* SnGe5 (C2/m), (110) surface, 7.9 Å film, hydrogen-capped: LDA computed band gap 1.2 eV
* KCu3O2 (R-3m): PW91 computed band gap 1.3 eV
* VWN2 (Imm2), Ni substituting for V, 1 in 8: r²SCAN DOS within ~0.4 eV of EF 0.395 states/eV per atom
* lithium manganese phosphate (LiMnPO₄) (I-4, No. 82), (100) slab, 4.8-Å-thick slab: GGA-PBEsol computed band gap 2.2 eV
* In2PSb (R3m), (11-20) surface, 6.7 Å film: GGA-PBEsol electron affinity χ 4.4 eV
* indium phosphide (InP), (110) slab, 8.3-Å-thick slab: PW91 ionisation energy 5.2 eV [observed: ionisation energy 5.69 eV ((110) face, photothreshold)]
* manganese sulfide (MnS) (Fm-3m, No. 225): GGA-PBEsol (remark: not the ground state) DOS within ~0.4 eV of EF 0.626 states/eV per atom, spin polarization near EF -20.73 %, largest local spin magnetic moment μ_spin 3.830 μ_B [observed: ordered moment 4.54 μB (for Mn, at 4.2 K, by neutron diffraction)]
* In₃AlPAs₃ (P3m1, No. 156), tin incorporated on the indium sublattice (Sn_{In}) (site 3 of 3), 1 out of 12: WC (remark: doubtful: it includes the strain energy of another functional's geometry) substitution energy 0.9 eV
* Pt₃SSe₅, neutral platinum vacancy (V_{Pt}) (next to 2 S and 4 Se) in a sheet, 27 atoms per supercell, pure elements as reference: r²SCAN (remark: doubtful: it includes the strain energy of another functional's geometry) defect formation enthalpy ΔHf 3.5 eV
* TaNb₃N₄ (Pmm2, No. 25): HSE (remark: doubtful: the step to a band edge, which was taken from another method's bands, may not hold here) computed HOMO-LUMO gap 0.000 eV
* rhombohedral CrCl3 (R-3): LDA+U largest local spin magnetic moment μ_spin 3.085 μ_B [observed: ordered moment 2.86 μB (single crystal, for Cr, 5.5 K, single-crystal neutron diffraction)]
* GaB₅As₆ (Cm, No. 8), selenium incorporated on the arsenic sublattice (Se_{As}) (site 5 of 6), 1 out of 18: GGA-PBEsol (remark: doubtful: it includes the strain energy of another functional's geometry) substitution energy 1.5 eV
* copper(I) iodide-V, 2D sheet, number of layers: 5: r²SCAN+D3(BJ) mean nearest-neighbor separation 2.639 Å, thickness between the outermost atoms 28.52 Å, average interlayer spacing 6.279 Å
* magnesium plumbide (Mg₂Pb), (110) slab, thickness of about 10 Å, with substitution of the outermost Pb by Cd: GGA-PBE DOS within ~0.2 eV of EF 0.539 states/eV per atom
* ZrNbN₂ (P-6m2, No. 187): PET-OMat-S (machine-learned potential) volume per atom 11 Å^3/atom
* niobium carbide (NbC), (110) slab, thickness of about 13 Å, with substitution of the outermost Nb by W: GGA-PBE DOS within ~0.2 eV of EF 0.382 states/eV per atom
* Ge₃Si₃N₈ (C2, No. 5): GGA-PBEsol a-axis lattice constant 9.365 Å, cell parameter along the b axis 6.638 Å, c 6.576 Å
* C14 zirconium dialuminide (P6₃/mmc, No. 194), cadmium incorporated on the aluminum sublattice (Cd_{Al}) (site 1 of 2), 1 out of 24: r²SCAN DOS within ~0.4 eV of EF 0.379 states/eV per atom
* Hg₂STe (P-4m2, No. 115), phosphorus incorporated on the sulfur sublattice (P_{S}), doped at 1 in 8, biaxially strained by -0.5% in the (001) plane: GGA-PBE substitution energy 0.9 eV
* trirutile zinc antimonate: GGA-PBEsol a-axis lattice constant 4.695 Å, c 9.341 Å, volumetric mass density 6.532 g/cm3, mean nearest-neighbor separation 2.004 Å, shortest interatomic distance d_min 1.993 Å [observed: a = 4.67, c = 9.26 Å (trirutile), density 6.75 g/cm³ (tetragonal, C4 type)]
* ZnSn₂O₅(001) slab (Cmcm, No. 63), 10.3-Å-thick slab: GGA-PBEsol electron affinity χ 5.8 eV
* LiAgBe2P2 (P4mm): GGA-PBE volume per atom 14 Å^3/atom
* Bi₄TeS₅, 2D sheet: GGA-PBEsol directionally averaged hole effective mass (harmonic mean) 0.905 m0, enthalpy of mixing from the two-dimensional end members Bi₂Te₃ and Bi₂S₃ of the same structure type 54.84 meV per atom
* Cs2SnGeBr3Cl3 (Pmmm): PET-OMat-S (machine-learned potential) volume per atom 36 Å^3/atom